[MACE-MPA-0 (machine-learned potential)] Ba2PbRuO6 in C2/m: enthalpy of formation = -1.77 eV/atom
[SevenNet-l3i5 (machine-learned potential)] Cu2SnS3 in Cm: V/N = 20.6 Å³ per atom [experimental value: Cu2SnS3 (Cc): volume = 20.11 Å³/atom (diffraction)]
[WC] VNbC2 in P-6m2, at a pressure of 10 GPa: DOS near EF (about ±0.2 eV) = 0.815 states/eV per atom, mean Fermi velocity ⟨vF⟩ = 2.897 10⁵ m/s, spin polarization near the Fermi level = 0.22 %, highest spin magnetic moment among all atomic sites = 0.374 Bohr magnetons
[DFT-PBEsol] K2TaNbO6 in Pm, biaxially strained by -2.25% in the (001) plane, cell otherwise fixed: theoretical electronic band gap = 1.75 eV [experimental value: unstrained KTa0.5Nb0.5O3 (alloy): band gap = 3.6 eV]
[PET-MAD-S 1.6 (machine-learned potential)] Ga2AlAs2Sb in Cm: V/N = 24.8 Å³ per atom
[DFT-r2SCAN] TiV4C3 in P63/mmc, at 5 GPa: a = 2.892 angstrom, length of lattice vector c = 23.17 angstrom, calculated density = 5.693 g/cc, mean nearest-neighbour distance = 2.121 angstrom, mean Ti-site bond distance (CN = 12) = 2.856 angstrom
[GFN1-xTB (tight binding)] ordered Si0.5Sn0.5 in Cm, uniaxial [010] strain of +0.75%: V/N = 26.8 Å³ per atom
[DFT-PBE] Mn3Co3Pt2 in P-4m2, uniaxially strained by +1% along [001], zero transverse strain: mean nearest-neighbour distance = 2.611 angstrom, shortest Co–neighbor distance in the first coordination shell = 2.611 angstrom, distance from Co to its farthest first-shell neighbor = 2.723 angstrom